Calculated properties

HSE06 predicts that ReSSe in I-4m2, #119 has a calculated width of the largest electronic gap close to E_F of 1.028 eV and a calculated energy gap between occupied and unoccupied states of 1.028 eV. In the lab, ReSSe (alloy, P-1) shows an optical gap of 1.39 eV (exciton peak in optical absorption). N12 predicts that chalcopyrite copper thiogallate has a calculated width of the largest electronic gap close to E_F of 1.190 eV and a calculated energy gap between occupied and unoccupied states of 1.190 eV. Measurements on it find a band gap of 2.43 eV (chalcopyrite). r²SCAN+D3(BJ) predicts that substitutional silicon on the selenium site in tetradymite-type Bi₂Se₂Te (1 in 14) has a calculated width of the largest electronic gap close to E_F of 0.408 eV and a calculated energy gap between occupied and unoccupied states of 0.155 eV. In the lab, undoped Bi2Se2Te (alloy, R-3m) shows a band gap of 0.25 eV (ARPES at 10-80 K). HSE06 predicts that Ca₂NiTe₄O₁₀Cl₂ in P-1, #2 has a calculated width of the largest electronic gap close to E_F of 4.139 eV, a calculated energy gap between occupied and unoccupied states of 4.139 eV and a largest single-site spin moment (m_max) of 1.699 μ_B. HLE17 gives a neutral Hg-on-Te antisite (site 5 of 5) in Cd4HgTe5 in Cm (30-atom cell) a calculated width of the largest electronic gap close to E_F of 1.056 eV. In experiments on undoped Cd4HgTe5 (alloy, F-43m), the band gap is 1.05 eV (300 K, optical transmission). r2SCAN gives substitutional arsenic on the selenium site (site 1 of 2) in beta-selenious anhydride in Pmc2₁, #26 (1 in 8) a calculated width of the largest electronic gap close to E_F of 2.652 eV and a calculated energy gap between occupied and unoccupied states of 0.753 eV. LDA gives substitutional indium on the cadmium site in TlCdZrF₇ in Cmcm, #63 (1 in 4) a calculated width of the largest electronic gap close to E_F of 3.241 eV and a calculated energy gap between occupied and unoccupied states of 0.000 eV. r2SCAN gives a neutral oxygen interstitial defect in Na₂AgSbCl₆ in R3, #146 (40-atom cell) a calculated width of the largest electronic gap close to E_F of 2.309 eV and a calculated energy gap between occupied and unoccupied states of 2.309 eV. HSE12 predicts that substitutional lead on the thallium site in PdTl₂F₆ in P-3m1, #164 (1 in 6) has a calculated width of the largest electronic gap close to E_F of 2.596 eV, a calculated energy gap between occupied and unoccupied states of 0.275 eV, a total magnetization of the cell of 1 μ_B and a largest single-site spin moment (m_max) of 0.245 μ_B. HSE06 gives substitutional zinc on the lithium site in Li₂VF₆ in P4₂/mnm, #136 (1 in 8) (remark: doubtful) a calculated width of the largest electronic gap close to E_F of 1.189 eV. HISS gives substitutional bromine on the oxygen site in tetragonal zircon bismuth vanadium tetraoxide in I4₁/amd, #141 (1 in 24) a calculated width of the largest electronic gap close to E_F of 3.441 eV, a calculated energy gap between occupied and unoccupied states of 3.441 eV, a total magnetization of the cell of 1 μ_B and a largest single-site spin moment (m_max) of 0.735 μ_B. HSE06 predicts that substitutional selenium on the germanium site in GST-124 in R3m, #160 (1 in 4) has a calculated width of the largest electronic gap close to E_F of 0.275 eV and a calculated energy gap between occupied and unoccupied states of 0.275 eV. PBEsol predicts that NiTiO3 in R3c (remark: not the ground state) has a calculated width of the largest electronic gap close to E_F of 0.630 eV and a calculated energy gap between occupied and unoccupied states of 0.630 eV. r²SCAN+rVV10 predicts that V substituting for Ag in Ag2O3 in Fdd2 (1 in 12) has a calculated width of the largest electronic gap close to E_F of 0.480 eV and a calculated energy gap between occupied and unoccupied states of 0.000 eV. r²SCAN+D3(BJ) gives ordered inverse spinel dizinc titanate a calculated width of the largest electronic gap close to E_F of 2.868 eV and a calculated energy gap between occupied and unoccupied states of 2.868 eV. When Zn2TiO4 (cubic inverse spinel, Fd-3m) is measured, the optical gap is 3.56 eV (direct Tauc plot, phase assigned within multiphase powder, diffuse reflectance Tauc plot). HSE06 gives Cd₅HgSe₄Te₂ in Cm, #8 a calculated width of the largest electronic gap close to E_F of 0.943 eV and a calculated energy gap between occupied and unoccupied states of 0.943 eV. GW (G0W0 from HSE06) gives MgCdS2 in P-4m2 a calculated width of the largest electronic gap close to E_F of 3.673 eV and a calculated energy gap between occupied and unoccupied states of 3.673 eV. M08-HX gives a neutral germanium-on-hafnium antisite in Na₂GeHfSe₄ in P2/m, #10 (32-atom cell) (remark: doubtful) a calculated width of the largest electronic gap close to E_F of 1.781 eV and a calculated energy gap between occupied and unoccupied states of 1.781 eV. WC predicts that substitutional iron on the germanium site (site 1 of 2) in YGe₂NbO₈ in I-4m2, #119 (1 in 6) (remark: doubtful) has a calculated width of the largest electronic gap close to E_F of 0.758 eV. DD-PBE0 predicts that substitutional iridium on the silicon site in strontium metasilicate in Pm-3m, #221 (1 in 8) has a calculated width of the largest electronic gap close to E_F of 2.553 eV and a total magnetization of the cell of 1 μ_B. HSE06 predicts that orthorhombic cadmium diphosphide has a calculated width of the largest electronic gap close to E_F of 2.127 eV and a calculated energy gap between occupied and unoccupied states of 2.127 eV. Experimentally, CdP2 (phase not stated) has a band gap of 2.02 eV. HSE06 predicts that Rb2Ag2SeTe in P-6m2 has a calculated width of the largest electronic gap close to E_F of 0.737 eV and a calculated energy gap between occupied and unoccupied states of 0.737 eV. r²SCAN+rVV10 predicts that Y substituting for Sr (15-fold site) in Sr2GeO4 in Ama2 (1 in 8) has a calculated width of the largest electronic gap close to E_F of 2.345 eV and a calculated energy gap between occupied and unoccupied states of 0.844 eV. r²SCAN+D3(BJ) predicts that substitutional selenium on the arsenic site in chalcopyrite cadmium silicon diarsenide (1 in 16) (remark: doubtful: a missing or small moment may come from starting with too little spin, or none) has a calculated width of the largest electronic gap close to E_F of 0.921 eV and a calculated energy gap between occupied and unoccupied states of 0.000 eV. When undoped CdSiAs2 (I-42d) is measured, the band gap is 1.6 eV.